Computed values

We ran HSE on triclinic BaPd(IO3)4 (P1, No. 1) and found that its calculated minimum direct energy gap is 3.98 eV. When BaPd(IO3)4 (P1) is measured, the band gap is 1.97 eV (UV-vis diffuse reflectance).
When monoclinic sodium nickel oxide is calculated with rev-vdW-DF2, the spin magnetic moment of Ni is 0.70 μ_B. Measurements on it find an ordered moment of 1 μB (monoclinic Jahn-Teller distorted layered structure, powder, for Ni, neutron diffraction).
We ran HSE06+D3 on orthorhombic PbAlO(BO3) (Pnma, No. 62) and found that its unit-cell parameter a is 6.918 Å, its lattice parameter b is 5.703 Å and its c-axis lattice parameter is 7.991 Å. Measurements on it find a = 6.921, b = 5.713, c = 8.021 Å (diffraction, on the paper's own axes).
When pyrope garnet Mg3Al2Si3O12 is calculated with AM05, the volume per atom is 9.5 Å3/atom. In the lab, Mg3Al2Si3O12 (Ia-3d) shows a volume of 9.40 Å³/atom (298 K, diffraction).
When KEuSiS4 (P21) is calculated with HSE, the magnetic moment per atom is 0.86 μB per atom.
We ran HISS on Ba6BiB3S12 (P21/c) (on the r2SCAN+rVV10 structure) and found that its calculated minimum direct energy gap is 3.83 eV.
We ran r²SCAN on chalcopyrite AgGaS2 (I-42d) and found that its volume per atom is 21.5 Å3/atom. Measurements on it find a volume of 21.15 Å³/atom (diffraction).
We ran r²SCAN+D4 on Fe3Al2Si3O12 (Ia-3d) and found that its spin magnetic moment of Fe is 3.53 μ_B.
We ran HSE on orthorhombic HgCl2 (mercuric chloride) (Pnma, No. 62) (remark: it relaxed far from the starting structure) and found that its calculated minimum direct energy gap is 4.44 eV. Experimentally, it has a band gap of 4.4 eV.
We ran r²SCAN+rVV10 on monoclinic Cu2O(SO4) (copper oxysulfate) (C2/m, No. 12) (remark: in its own antiferromagnetic order) and found that its magnetic moment per atom is 0.00 μB per atom. Experiment gives CuS0.5O2.5 (alloy, C2/m) a saturation moment per atom of 0.0575 μB (along b, 1.5 K, neutron diffraction).
When hexagonal Ti2Ga (P63/mmc, No. 194) is calculated with r²SCAN, the volume per atom is 16.1 Å3/atom. Experiment gives it a volume of 16.15 Å³/atom (diffraction).
We ran GGA-PBEsol on orthorhombic La4FeSb2Se10 (Pbcm, No. 57) (remark: in its own antiferromagnetic order) and found that its magnetic moment per atom is 0.00 μB per atom.
We ran SCAN on A15 Ti3Ir and found that its volume per atom is 15.4 Å3/atom. Experimentally, Ti3Ir (Pm-3n) has a volume of 15.64 Å³/atom (diffraction).
When ceria (CeO2) (r2SCAN-optimized structure) is calculated with HISS, the calculated band gap Eg is 4.16 eV. In experiments on CeO2 (Fm-3m), the band gap is 3.2 eV (approximate value).
When CdCl2-type nickel chloride is calculated with vdW-DF2, the ΔHf is -0.92 eV/atom. In the lab, NiCl2 (R-3m) shows a formation enthalpy of -305 kJ/mol, or -1.05 eV/atom (trigonal, 298 K).
When FeGa3 (P42/mnm) is calculated with revPBE, the ΔHf is -0.21 eV/atom. In the lab, FeGa3 (P42/mnm) shows a formation enthalpy of -99.2 kJ/mol (powder, 298 K, direct synthesis calorimetry).
When NaBrO3 (P213) is calculated with revTPSS, the K0 is 24 GPa. In the lab, it shows a bulk modulus of 29.96 GPa (cubic, single crystal, 298 K, Hill average of single-crystal constants, adiabatic, ultrasonic pulse).
We ran r²SCAN+D3 on chalcopyrite copper gallium sulfide (I-42d, No. 122) and found that its highest zone-center phonon frequency with LO-TO splitting is 397 cm-1.
When NaOsO3 (Pnma) is calculated with r²SCANh, the unit-cell parameter a is 5.363 Å, the lattice parameter b is 7.546 Å and the c-axis lattice parameter is 5.304 Å. Experiment gives NaOsO3 (Pnma) a = 5.338, b = 5.383, c = 7.582 Å (orthorhombic perovskite, single crystal, Pbnm setting, single-crystal XRD, on the paper's own axes).
We ran revTPSS on monoclinic gallium telluride and found that its volume per atom is 31.9 Å3/atom. In experiments on GaTe (C2/m), the volume is 29.94 Å³/atom (diffraction).
We ran HSE on orthorhombic MnGeO3 (manganese metagermanate) (Pbca, No. 61) (remark: in its own antiferromagnetic order) and found that its magnetic moment per atom is 0.00 μB per atom.
We ran rev-vdW-DF2 on cubic IrAs3 (iridium triarsenide) (Im-3, No. 204) and found that its elastic tensor component C33 is 259 GPa, its elastic tensor component C44 is 80.6 GPa and its elastic tensor component C66 is 80.6 GPa.
When trigonal ZrSeS (P3m1, No. 156) is calculated with r²SCAN, the volume per atom is 25.4 Å3/atom.
When zircon-type lutetium phosphate is calculated with r²SCAN+D3, the elastic tensor component C33 is 402 GPa, the elastic tensor component C44 is 88.1 GPa and the elastic tensor component C66 is 23.4 GPa. Measurements on LuPO4 (I41/amd) find a C33 of 382 GPa (Brillouin scattering), a C44 of 84.6 GPa (Brillouin scattering) and a C66 of 21.7 GPa (Brillouin scattering).
We ran vdW-DF2 on Cs3Bi2Br9 (P-3m1) and found that its unit-cell parameter a is 8.167 Å and its c-axis lattice parameter is 10.138 Å. Experiment gives it a = 7.967, c = 9.842 Å (layered vacancy-ordered perovskite, 300 K, powder XRD).
We ran HSEsol on TbMnO3 (Pnma) and found that its volume per atom is 11.1 Å3/atom. Experiment gives TbMnO3 (Pnma) a volume of 11.43 Å³/atom (diffraction).
When calcite-type vanadium borate (geometry: r2SCAN+U) is calculated with HLE17, the calculated band gap Eg is 0.93 eV.
We ran HISS on Li2In2SiS6 (Cc) (on the r2SCAN structure) and found that its calculated band gap Eg is 3.75 eV. In experiments on it, the band gap is 3.61 eV.
When CdTe (cadmium telluride) is calculated with revPBE+D3, the volume per atom is 34.1 Å3/atom. As measured, it has a volume of 34.01 Å³/atom (diffraction).
We ran MACE-MPA-0 (a learned potential that was trained on PBE), at its own relaxed structure and not DFT's on orthorhombic barium orthosilicate (Pnma, No. 62) and found that its volume per atom is 16.7 Å3/atom. When it is measured, the volume is 15.84 Å³/atom (diffraction).
We ran PBE0 on Co3S4 (Fd-3m) and found that its ΔHf is -0.64 eV/atom. Experimentally, it has a formation enthalpy of -359.2 kJ/mol (298 K).
We ran r²SCAN on α-manganese molybdate (remark: in its own antiferromagnetic order) and found that its magnetic moment per atom is 0.00 μB per atom.